{"compound": "(001) chromium(IV) oxide surface", "space_group": "No. 62", "method": "r²SCAN+U+rVV10", "surface energy [J/m2]": 0.96}
{"compound": "lutetium orthotantalate", "space_group": "No. 13", "method": "an optimally tuned hybrid (PBE-based, with a spin-orbit correction)", "calculated excess of the least direct gap over the band gap, by the optimally tuned hybrid [eV]": 0.13}
{"compound": "Lu2Cu2Ag", "space_group": "P4/mbm", "method": "DFT (r2SCAN)", "shear modulus [GPa]": 20, "Young's modulus [GPa]": 56}
{"compound": "La3Rh6Sb5", "space_group": "Pmmn", "system": "neutral Sb vacancy, Sb-rich", "method": "DFT (r2SCAN)", "defect formation energy [eV]": 2.96}
{"compound": "Ag2MgSnS4", "space_group": "No. 121", "system": "nonmagnetic calculation", "method": "DFT (r2SCAN)", "volume [Å³/atom]": 23.9}
{"compound": "(0001) 1T-rhodium ditelluride surface", "space_group": "No. 164", "method": "r²SCAN+rVV10", "surface energy [J/m2]": 0.41}
{"compound": "YCd3", "space_group": "Cmcm", "method": "r²SCAN+rVV10", "shear modulus [GPa]": 26, "Young's modulus [GPa]": 68}
{"compound": "UIrGe", "space_group": "No. 62", "method": "r²SCAN+rVV10", "shear modulus [GPa]": 58, "Young's modulus [GPa]": 155}
{"compound": "MgHgO2", "space_group": "R-3m", "method": "hybrid DFT (HSE06)", "volume [Å³/atom]": 13.4}
{"compound": "Ga3AlP4", "space_group": "No. 215", "system": "Ge at the Al position (GeAl)", "method": "the study of a defect in HSE06 (with r²SCAN's lattice and size correction)", "defect's donor level by HSE06, below the conduction-band bottom [eV]": 0.07, "defect's deepest level by HSE06, from the nearer band edge [eV]": 0.07}
{"compound": "wurtz-stannite Ag2CdGeS4", "lab value": "Ag2CdGeS4 (Pna21): band gap 2.32 eV (UV/vis/NIR diffuse reflectance)", "method": "hybrid DFT (HSE06)", "calculated band gap [eV]": 1.77}
{"compound": "LaIn5", "space_group": "Immm", "system": "(001) surface", "method": "DFT (r2SCAN)", "surface energy [J/m2]": 0.56}
{"compound": "CuBe2GaTe4", "space_group": "No. 121", "method": "hybrid DFT (HSE06)", "energy of formation [eV/atom]": -0.44}
{"compound": "Sn3GeO8", "space_group": "No. 71", "system": "pH: 7", "method": "a Pourbaix diagram (r²SCAN, with tabulated energies of ions and oxides)", "driving force to decompose in water at pH 7 and 1.23 V [eV per atom]": 0.04, "share of its atoms other than O and H that dissolve or leave as gas at pH 7 and 1.23 V [%]": 25, "volume of the solids with oxygen that it turns into at pH 7 and 1.23 V, over its own": 0.8}
{"compound": "Sc2Se2S", "space_group": "No. 12", "method": "DFT (r2SCAN)", "density [g/cm³]": 4.01, "energy above competing phases [meV/atom]": 8, "cohesive energy [eV/atom]": 5.25}
{"compound": "(102) Hf2Zn surface", "space_group": "No. 139", "method": "DFT (r2SCAN)", "surface energy [J/m2]": 2.02}